Simulation summary

Calculations on a (0001)-oriented surface of Sr6Ga5N (strontium gallium nitride) (R-3c) (outermost layer half a plane of Sr, subsurface Ga) with r2SCAN meta-GGA yield a vacuum work function of 2.5 eV. Calculations on the (116) surface of Sr2Cr3As2O2 (I4/mmm) (ending in 0.5 Cr (out of Cr3As2) over half a plane of Sr2O2 and Cr3As2) with r2SCAN meta-GGA yield a vacuum work function of 3.5 eV. Calculations on a (100)-oriented surface of TiRuO4 (titanium ruthenium oxide) (Cmmm) (outermost layer O, subsurface TiRuO2) with r2SCAN meta-GGA yield a vacuum work function of 5.7 eV. With r2SCAN meta-GGA, we obtain for the (110) surface of Ti3Rh2Pt (Cmmm) (ending in half a plane of Rh over Ti and Rh) a vacuum work function of 3.9 eV. Calculations on a (100)-oriented surface of Sr6TaO8 (strontium tantalum oxide) (Fm-3m) (outermost layer Sr2TaO4, subsurface O) with r2SCAN meta-GGA yield a vacuum work function of 2.4 eV. With r2SCAN meta-GGA, we obtain for a (101)-oriented surface of Cu-Au-Sn compound CuAuSn (I4/mmm) (outermost layer Cu, subsurface Sn) a vacuum work function of 4.4 eV. With r2SCAN meta-GGA, we obtain for a (11-20)-oriented surface of Ba-Ir-Al compound BaIrAl9 (P63/mmc) (outermost layer Al, subsurface 2 Al) a vacuum work function of 3.7 eV. Calculations on a (110)-oriented surface of Sr-Bi compound Sr4Bi3 (I-43d) (outermost layer Sr, subsurface Bi) with r2SCAN+rVV10 yield a vacuum work function of 3.3 eV. Calculations on a (111)-oriented surface of B2 PdZr (Pm-3m) (outermost layer Zr, subsurface Pd) with r2SCAN meta-GGA yield a vacuum work function of 3.2 eV. Calculations on the (101) surface of Mo2C (Pnnm) (ending in Mo over C) with r2SCAN meta-GGA yield a vacuum work function of 4.2 eV. In the lab, Mo2C (phase not stated) shows a work function of 4.74 eV. With r2SCAN meta-GGA, we obtain for the (10-11) surface of kagome FeSn (P6/mmm) (ending in half a plane of Fe over Sn) a vacuum work function of 4.1 eV. Experimentally, FeSn (hexagonal kagome (alternating Fe3Sn and Sn2 layers), P6/mmm) has a work function of 4.1 eV (film, (0001) face, secondary electron cut-off photoemission). With r2SCAN meta-GGA, we obtain for a (10-10)-oriented surface of NiTa3S6 (nickel tantalum sulfide) (P6322) (outermost layer half a plane of Ta2S4, subsurface NiTa2S4) a vacuum work function of 4.5 eV.